According to DFT-PBEsol, orthorhombic Y2Re2AlSb (Amm2) has a density of 9.454 g/cm3, an avg. NN distance r_NN of 2.716 angstrom, a unit-cell parameter a of 5.635 angstrom, a b lattice parameter of 4.183 angstrom, a lattice constant c of 10.42 angstrom and a Re-site bond length averaged over the 5 nearest neighbours of 2.641 angstrom.
According to PET-OMat-S (machine-learned potential), Sn3Pb3Si2 (Pmm2) (at 1 GPa) has a volume of 33.5 Å³ per atom.
According to optB88-vdW, trigonal CdHgSe2 (P3m1) (-2.4% uniaxial deformation along [1-100]) has a strain energy of 1.660 meV atom⁻¹ and a σ_uniaxial (tensile > 0) of -0.712 GPa.
At the DFT-PBEsol level, a sheet of MoSSe shows a calculated band gap of 1.70 eV.
According to LAK, AlB5N6 (R32) (-1% biaxial strain in the (0001) plane) has a calculated band gap of 4.61 eV.
At the DFT (LDA) level, Mg2PBr (R3m) (remark: without LO-TO splitting) shows a highest optical phonon frequency at Γ of 403 cm⁻¹.
According to DFT-PBE, Ca (Im-3m) has a density of states within about 0.2 eV of the Fermi energy of 1.551 states/eV per atom and a directionally averaged resistivity–mean free path product of 14.61 10⁻¹⁶ Ω m².
At the PBEsol+D3(BJ) level, a nanosheet of Zn2PCl shows an average in-plane Young's modulus Y_2D of 56.46 N/m.
At the DFT-PBEsol level, cubic tellurium (Pm-3m) shows a volume of 31.1 Å³ per atom. In the lab, Te (P3121) shows a volume of 33.94 Å³/atom (diffraction).
At the DFT-PBEsol level, rhombohedral InGa3P4 (R3m) shows a calculated smallest direct gap of 1.009 eV.
According to PET-OMAD-S (machine-learned potential), trigonal Nb3VC2N2 (P3m1) has a formation energy per atom of -0.80 eV/atom.
According to DFT-PBE, a nanosheet of W2SSe3 has a calculated smallest direct gap of 1.591 eV.
At the DFT-PBE level, Ta3TiC4 (Pmmm) (+3% uniaxial strain along [010], other dimensions held) shows a strain energy of 19.29 meV atom⁻¹ and a σ_uniaxial (tensile > 0) of 17.98 GPa.
According to optB88-vdW, monoclinic PtPdCo2Si4 (Pm) (-2% uniaxial deformation along [010]) (remark: doubtful: it includes the strain energy of another functional's geometry) has a strain energy of 3.402 meV atom⁻¹.
At the DFT-PBEsol level, rhombohedral Sc4InN5 (R-3m) ((0001) biaxial strain, ε = +3%) shows a strain perpendicular to the (0001) plane of -1.477 %.
At the MACE-MPA-0 (machine-learned potential) level, rhombohedral Ga2Al2PSb3 (R3m) shows a volume of 27.6 Å³ per atom.
According to DFT-PBE, orthorhombic Ti3Mo3Si4 (Amm2) has a formation energy per atom of -0.58 eV/atom.
At the PET-OMAD-S (machine-learned potential) level, 4H-silicon carbide ((11-20) biaxial strain, ε = -1.6%) shows a strain energy of 8.945 meV atom⁻¹ and a ⟨σ_∥⟩ (tension positive) of -8.788 GPa.
According to DFT-PBEsol, hexagonal Ti4CrAlN2 (P-6m2) has a volume of 12.5 Å³ per atom.
According to PET-OMat-S (machine-learned potential), tetragonal NbRu2Mo (P4mm) has a volume of 15.8 Å³ per atom.
At the DFT-r2SCAN level, trigonal CSi3 (P3m1) ((0001) biaxial strain, ε = -1%) shows a unit-cell parameter a of 3.381 angstrom, a lattice constant c of 11.74 angstrom, a density of 2.752 g/cm3, an avg. NN distance r_NN of 2.018 angstrom, a shortest Si nearest-neighbour distance of 1.904 angstrom and a longest Si bond length in the first coordination shell of 2.346 angstrom.
At the DFT-PBEsol level, monoclinic Fe2GaN (P2_1) ((010) biaxial strain, ε = +3%) shows a magnetic moment of 0.46 Bohr magnetons per atom.
At the PET-OMat-S (machine-learned potential) level, cubic BaF2 (Fm-3m) (+1.6% uniaxial strain along [111]) shows a strain energy of 1.020 meV atom⁻¹ and a σ_uniaxial (tensile > 0) of 0.986 GPa.
According to DFT-PBEsol, rhombohedral CoFe (R-3m) has a density of states within about 0.2 eV of the Fermi energy of 1.389 states/eV per atom, a mean magnitude of the group velocity on the Fermi surface of 2.677 10⁵ m/s, a near-E_F spin polarization of -18.40 % and a max. atomic spin moment m_s of 2.251 μ_B. When Fe0.5Co0.5 (alloy) is measured, the ordered moment is 2.9 μB (for Fe, neutron diffraction).